Computed values

IrCoY2H12(10-14) [R-3m, No. 166], no spin by r2SCAN => specific surface energy 0.38 J/m²
Be4CuO4F [P3m1, No. 156] by r2SCAN+U => modulus of rigidity (G) 109 GPa, Young's modulus E 276 GPa
OsS2 (osmium(IV) sulfide) [Pnnm, No. 58], (210) surface by r2SCAN (remark: may be polar) => specific surface energy 1.62 J/m²
SrAl2O4 [C2] by HSE06 => calculated minimum direct band gap 6.05 eV [experiment: SrAl2O4 (P21): optical gap = 6.5 eV (onset of fundamental absorption in VUV spectra)]